Calculated properties

When ordered MoS$_{0.75}$SeTe$_{0.25}$ [P3m1] is calculated with GFN1-xTB (tight binding) (remark: doubtful: it relaxed to a cell whose proportions differ from the given one's by over 8%; without LO-TO splitting), the highest optical phonon frequency at Γ is 396 cm-1.
When MoVSi$_{4}$ [F222] is calculated with DFT (PBEsol), the atomic volume is 12.9 Å³ per atom.
We ran PBE+D3(BJ) on NbW2MoS8 [P3m1] (-2% biaxial strain in the (0001) plane) and found that its atomic volume is 17.0 Å³ per atom.
In the lab, unstrained BeO (P63mc) shows a band gap of 10.5 eV (300 K, average over anisotropy). When wurtzite BeO (+1.6% uniaxial strain along [0001]) is calculated with GW (G₀W₀@LDA), the computed minimum direct band gap is 10.54 eV.
We ran PET-OMat-S (machine-learned potential) on AlGa$_{2}$Sb$_{2}$As [P3m1] and found that its Voigt–Reuss–Hill shear modulus is 31.28 GPa, its Young's modulus (Voigt–Reuss–Hill average) is 77.70 GPa, its elastic stiffness constant C$_{11}$ is 97.29 GPa, its elastic stiffness constant C$_{12}$ is 29.88 GPa, its elastic stiffness constant C$_{13}$ is 22.92 GPa and its elastic stiffness constant C$_{33}$ is 105.6 GPa.
We ran SevenNet-l3i5 (machine-learned potential) on MoW$_{6}$N$_{7}$ [Cm] (+1% uniaxial strain along [010]) and found that its atomic volume is 10.4 Å³ per atom.
In experiments on GaInS3 (P61), the band gap is 2.73 eV (imaging spectroscopic ellipsometry). When GaInS$_{3}$ [P6$_{3}$/mmc] is calculated with PBE+rVV10L, the computed E$_{gap}$ is 0.00 eV.
When YSc2InN4 [Pmm2] (+2.4% biaxial strain in the (001) plane) is calculated with DFT (PBEsol), the computed E$_{gap}$ is 0.66 eV.